PBE0-1/3 predicts that Zr4HfSe10 (P-3m1) (+2% uniaxial strain along [11-20]) has a calculated E_g^dir of 2.777 eV.
DFT-HSE06 predicts that 2-manganese tetraphosphide (+2% biaxial strain in the (010) plane, other dimensions held) has a calculated E_g^dir of 1.809 eV, an elastic strain energy of 13.98 meV atom⁻¹ and an average in-plane stress (tensile positive) of 7.406 GPa. As measured, unstrained MnP4 (monoclinic 8-layer (8L), C2/c) has a band gap of 0.28 eV (single crystal, thermal gap, twice the resistivity activation energy, resistivity vs temperature).
DFT-PBEsol predicts that InAlN2 (R3m) (+3% biaxial strain in the (10-10) plane) has a calculated E_g^dir of 0.449 eV. When Al0.5In0.5N (alloy, wurtzite, P63mc) is measured, the optical gap is 2.56 eV (film, sputtered on sapphire, degenerate n-type 10^20-10^21 cm-3, Burstein-Moss shifted).
N12 predicts that BiBr3 (bismuth(III) bromide) (C2/m) has a calculated E_g^dir of 2.732 eV.
DD-r²SCANH gives CaIn2Te4 (I-4) a calculated E_g^dir of 2.313 eV.
vdW-DF-cx gives LiRhS2 (P-3m1) a calculated E_g^dir of 0.996 eV.
r²SCAN+D3(BJ) gives CaAgTeI (R-3m) a calculated E_g^dir of 2.455 eV.
DFT-HSE06 predicts that GeSi5 (P3m1) (-1.5% biaxial strain in the (0001) plane) has a calculated E_g^dir of 2.361 eV.
DFT-HSE06 predicts that AgAlS2 (silver aluminum disulfide) (P3m1) has a calculated E_g^dir of 3.143 eV. In experiments on AgAlS2 (chalcopyrite, I-42d), the band gap is 3.13 eV.
DFT-PBEsol predicts that HfZr2TiO8 (I-42m) has a calculated E_g^dir of 3.611 eV.
DFT-HSE06 predicts that Zn2AgI5 (P1) (at 1.5 GPa) has a calculated E_g^dir of 3.355 eV.
revM06 predicts that Al3BN2P2 (Pm) has a calculated E_g^dir of 2.219 eV.
r²SCAN+rVV10 predicts that paratellurite (tellurium(IV) oxide) (+2.4% uniaxial strain along [100], other dimensions held) has a calculated E_g^dir of 3.478 eV. As measured, unstrained TeO2 (alpha-TeO2 (paratellurite), P41212) has a smallest direct gap of 3.79 eV (powder, diffuse reflectance spectroscopy).
HISS+SOC gives PbSrSO6 (P312) a calculated E_g^dir of 4.365 eV, a Voigt–Reuss–Hill shear modulus of 50.18 GPa, a VRH-averaged elastic modulus E of 131.5 GPa, an elastic constant C11 of 262.4 GPa, an elastic constant C12 of 148.7 GPa and an elastic constant C13 of 52.55 GPa.
DFT-HSE06 gives Cd3STe2 (P63mc) a calculated E_g^dir of 1.015 eV.
MS-B86bl gives ZnHgSe2 (Cm) a calculated E_g^dir of 0.158 eV.